First-principles data

blue vitriol (CuSO4·5H2O) by HSEsol -> spin magnetic moment μ_S on the copper atom 0.80 Bohr magnetons
Y-211 (Y-211) by PBE0 -> spin magnetic moment μ_S on the copper atom 0.71 Bohr magnetons [expt.: ordered moment = 0.55 μB (orthorhombic Pnma, for Cu, neutron diffraction)]
dioptase (CuSiO3·H2O) by PBE0 -> spin magnetic moment μ_S on the copper atom 0.78 Bohr magnetons
Sr2CuO2Br2 (I4/mmm, #139) by HSEsol -> spin magnetic moment μ_S on the copper atom 0.66 Bohr magnetons